First-principles data

When unstrained SiO2 (Cc) is measured, the volume is 14.74 Å³/atom (diffraction). Within MACE-MPA-0 (machine-learned potential), silica (SiO2) (Cc, No. 9) ((010) in-plane biaxial strain of +1.6%) is found to have a cell volume per atom of 16.4 Å^3/atom.
Within PET-OMAD-S+D3(BJ) (machine-learned potential), Mg2SrP2 (P-3m1, No. 164) is found to have a heat of formation of -1.01 eV atom⁻¹.
SnZn2AuBa (I4mm, No. 107) was studied in DFT (PBEsol), where its min. optical phonon freq. at Γ (imag. as negative) equals 45.11 1/cm.
ZrTl2Cl4I2 (C2/m, No. 12) was studied in DFT (r2SCAN), where its cell volume per atom equals 33.5 Å^3/atom.
RuSn4P4 (P1, No. 1) was studied in DFT (PBEsol), where its average electron effective mass equals 0.22 m_0.
Within hybrid DFT (HSE06), YMgNO (P4/mmm, No. 123) is found to have a calculated band gap of 2.20 eV.
MgSc2O4 (R3m, No. 160) was studied in rigid-ion Morse (force field), where its polycrystalline shear modulus in the Voigt-Reuss-Hill approximation equals 52.11 GPa, its polycrystalline Young's modulus (Hill) equals 141.2 GPa, its elastic modulus C11 equals 264.6 GPa, its elastic modulus C12 equals 197.7 GPa, its elastic modulus C13 equals 86.14 GPa and its elastic modulus C33 equals 226.1 GPa.
InBr2I (P-1, No. 2) (at 2 GPa) was studied in rVV10 (remark: doubtful: it relaxed to a cell whose proportions differ from the given one's by over 8%), where its min. optical phonon freq. at Γ (imag. as negative) equals 38.00 1/cm.
AlIrOsTi (F-43m, No. 216) was studied in DFT (PBEsol), where its heat of formation equals -0.87 eV atom⁻¹.
Within DFT (r2SCAN), Mo3N (P6_322, No. 182) is found to have a min. optical phonon freq. at Γ (imag. as negative) of 120.1 1/cm.
tungsten diarsenide (WAs2) (P6_3/mmc, No. 194) was studied in AM05 (remark: without LO-TO splitting), where its maximum zone-center phonon frequency (no LO-TO splitting) equals 338 1/cm.
AlTl2NaF6 (Fm-3m, No. 225) was studied in BLYP, where its elastic modulus C44 equals 19.79 GPa, its Poisson's ratio (Hill) equals 0.320, its polycrystalline P-wave velocity equals 3.252 km s⁻¹, its polycrystalline transverse sound velocity equals 1.672 km s⁻¹ and its Θ_D (elastic) equals 222.1 K.